Computed values

[r2SCAN-L] HfVAg (P4/nmm): theoretical energy band gap = 0.0 eV
[evGW0@r2SCAN] rhombohedral WO3 (R-3c, rhombohedral), in the unit cell of IrO3: theoretical energy band gap = 2.6 eV; vs experiment: unstrained WO3 (phase not stated): band gap 2.8 eV (indirect, approximate)
[HISS] SiH2Br2 (C2/c), at 6 GPa: theoretical energy band gap = 6.3 eV
[HSE06] trigonal InAlPAs (P3m1, trigonal), +3% strain applied along the [1-100] axis: theoretical energy band gap = 1.4 eV
[r2SCAN] D022 TaPd3 (I4/mmm, tetragonal), 20 GPa: theoretical energy band gap = 0.0 eV
[r2SCAN] rock salt ScSe, -1.5% biaxial strain parallel to (111): theoretical energy band gap = 0.0 eV
[PBEsol] La4CoPdN4 (Cmmm): theoretical energy band gap = 0.0 eV
[r2SCAN] tetragonal Li2InGaS4 (I-42m, tetragonal): theoretical energy band gap = 2.6 eV
[PBEsol] orthorhombic Ta4Mo3Ir (Pmmm, orthorhombic), +0.8% biaxial strain parallel to (001): theoretical energy band gap = 0.0 eV
[HSE06] MgGeO3 (R3), -3.6% biaxial strain in the (0001) plane: theoretical energy band gap = 5.0 eV; vs experiment: unstrained MgGeO3 (Pbca): optical gap 5.68 eV (polycrystal, 295 K, diffuse reflectance)
[HSEsol] monoclinic CoSbSe4 (C2/m, monoclinic): theoretical energy band gap = 0.0 eV
[mBEEF] orthorhombic YB2C (Pmma, orthorhombic), in the unit cell of UB2C: theoretical energy band gap = 0.0 eV
[DD-r2SCANH] InSb3STe5 (Cm): theoretical energy band gap = 0.5 eV
[PBEsol] orthorhombic Nb5VCoCu (Pmm2, orthorhombic): theoretical energy band gap = 0.0 eV
[optB88-vdW] orthorhombic HgO, -2.4% strain applied along the [010] axis: theoretical energy band gap = 1.0 eV; vs experiment: unstrained HgO (montroydite, Pnma): band gap 1.9 eV
[GLLB-SC] monoclinic Ba2BiTaO6 (C2/m, monoclinic), uniaxially strained by +1.5% along [001], zero transverse strain: theoretical energy band gap = 4.3 eV; vs experiment: Ba2BiTaO6 (R-3): band gap 3.2 eV (film, 40 nm, optical absorption)
[AM05] tetragonal CrPt2In (P4/mmm, tetragonal): theoretical energy band gap = 0.0 eV
[AM05] monoclinic Ge4SSeTe2 (C2/m, monoclinic): theoretical energy band gap = 0.2 eV
[GAM] cubic Mg4La4CdHg3In4 (P-43m, cubic), in the unit cell of Mg4La4Zn3CdIn4: theoretical energy band gap = 0.0 eV
[r2SCAN+rVV10] trigonal MoSn2S5Se (P3m1, trigonal): theoretical energy band gap = 0.0 eV
[PBEsol+DMFT] tetragonal BaMo2O4 (I41/amd, tetragonal): theoretical energy band gap = 1.1 eV
[r2SCAN+D3(BJ)] monoclinic C6H9N3Te2 (P21, monoclinic): theoretical energy band gap = 1.4 eV
[HSE06] monoclinic Ti2Nb4Ni9 (C2/m, monoclinic): theoretical energy band gap = 0.0 eV
[DD-PBE0] cubic Ba2BiAsO6 (Fm-3m, cubic): theoretical energy band gap = 2.7 eV
[r2SCAN] orthorhombic Y4GeBiSe2 (Imma, orthorhombic), Imma ordered phase, 46% dissimilar pairs: theoretical energy band gap = 0.0 eV
[r2SCAN] BeCuGaSe3 (Cc), -1% biaxial strain in the (001) plane: theoretical energy band gap = 1.4 eV
[vdW-DF-C09] trigonal Pb3SeTe2 (P-3m1, trigonal): theoretical energy band gap = 0.7 eV
[HSEsol] monoclinic YSbSe3 (Cc, monoclinic): theoretical energy band gap = 0.6 eV
[GW (G0W0@r2SCAN)] trigonal CsCrSO6 (P312, trigonal), in the unit cell of CsMoSO6: theoretical energy band gap = 1.6 eV
[r2SCAN] monoclinic Ca2Fe2Ge2C (C2/m, monoclinic): theoretical energy band gap = 0.0 eV
[LDA] Pd4Cu3Ga (Pmmm): theoretical energy band gap = 0.0 eV
[AM05] rhombohedral In2PbFeCl6 (R-3, rhombohedral), -0.8% strain applied along the [11-20] axis: theoretical energy band gap = 0.0 eV